Dion–Jacobson layered perovskite CsBa$_2$Nb$_3$O$_{10}$, neutral Ba vacancy defect (v$_\text{Ba}$), 32-atom cell by DFT-HSE06 → computed widest gap near the Fermi level 0.827 eV, computed gap between filled and empty levels 0.000 eV, net spin moment of the cell 2 μB, largest spin moment on one atom 0.580 μB [experiment: CsBa2Nb3O10 (P4/mmm): optical gap = 3.25 eV (with about 10% of Ba₃Nb₅O₁₅ in the sample, at an unstated temperature, by diffuse reflectance, on a powder)]
rhombohedral K$_3$Au$_3$As$_2$ (space group R-3m) by optB88-vdW → computed widest gap near the Fermi level 1.026 eV, computed gap between filled and empty levels 1.026 eV